First-principles data

[a hybrid's calculation of manganese's light (HSE06 ΔSCF on r²SCAN+U's structure, scaled to measurement)] tetragonal Sr3AlO4F [#140]: E_em(Mn²⁺) = 1.833 eV
[a hybrid's calculation of manganese's light (HSE06 ΔSCF on r²SCAN+U's structure, scaled to measurement)] orthorhombic CaTeO4 [#60]: E_em(Mn²⁺) = 2.203 eV